With LAK, we obtain for YWN₃ (space group Pm, no. 6) a calculated energy gap of 1.16 eV.
With r²SCAN+SOC, we obtain for RuPtO₄ (space group Cmmm, no. 65) (-2.4% (001) biaxial strain) an electronic density of states near the Fermi level (within about 0.2 eV) of 0.569 states/eV per atom, a strain energy per atom of 17.22 meV/atom and an average in-plane stress (σxx + σyy)/2 (tensile > 0) of -11.11 GPa.
Calculations on Mg₂LaAs₂ (space group P3̄m1, no. 164) with GGA-PBEsol yield a B0 of 66 GPa.
With HSE, we obtain for Ta₃WCo₂ (space group Fmm2, no. 42) ((001) plane strained biaxially by +1.5%, remaining dimensions unchanged) a lowest zone-center optical phonon frequency (negative if imaginary) of 78.07 cm^-1.
Calculations on lead hafnium oxide (space group R3m, no. 160) with r²SCAN yield a calculated direct band gap of 3.490 eV. As measured, PbHfO3 (perovskite, Pbam) has a band gap of 3.4 eV (optical measurement).
With r²SCAN, we obtain for In₃GaP₃As (space group Pm, no. 6) a volume of 24.9 Å3/atom.
With optB88-vdW, we obtain for YCuP₂ (space group I4̄m2, no. 119) (remark: without LO-TO splitting) a highest optical phonon frequency at Γ of 406 cm^-1.
With HSE, we obtain for KNa₂LaI₆ (space group R3, no. 146) (+1.5% (0001) biaxial strain) a calculated energy gap of 4.54 eV.
With r²SCAN, we obtain for Li₄BaN₂ (space group I4₁/amd, no. 141) a formation energy per atom of -0.54 eV atom⁻¹.
With DFT-LDA, we obtain for K2InTlI6 (space group R3) a volume of 40.8 Å3/atom.
With PET-OMat-S (machine-learned potential), we obtain for TaMo₅ (space group Cmmm, no. 65) (under 5 GPa) a volume of 15.8 Å3/atom.
Calculations on Pb₃Sn₂S₂Se₃ (space group R3m, no. 160) with LC-ωPBE yield a calculated direct band gap of 4.351 eV.
With GGA-PBEsol, we obtain for KScO₂ (space group R3m, no. 160) a lowest zone-center optical phonon frequency (negative if imaginary) of 112.0 cm^-1, an average κL at 300 K of 9.315 W/m·K, a phonon thermal conductivity perpendicular to the c-axis at 300 K of 11.02 W/m·K, a c-axis component of the lattice thermal conductivity tensor at 300 K of 5.916 W/m·K and an isotropic average of the lattice thermal conductivity tensor at 300 K in the absence of isotopic disorder of 9.377 W/m·K.
Calculations on HfTi₂SiC₄ (space group P3m1, no. 156) (-0.8% (0001) biaxial strain) with DFT-LDA yield a volume of 12.4 Å3/atom.
With PET-MAD-S 1.6 (machine-learned potential), we obtain for Sn₄RuP₄ (space group P1, no. 1) a volume of 22.2 Å3/atom.
Calculations on CaLaLuZn (space group I4/mmm, no. 139) with GGA-PBEsol yield a ρ_calc of 5.952 g cm⁻³, an average nearest-neighbor distance ⟨dNN⟩ of 3.188 Å, a unit cell dimension a of 5.136 Å, a cell length c of 17.74 Å and an average distance from the Lu site to its 5 nearest neighbors of 3.067 Å.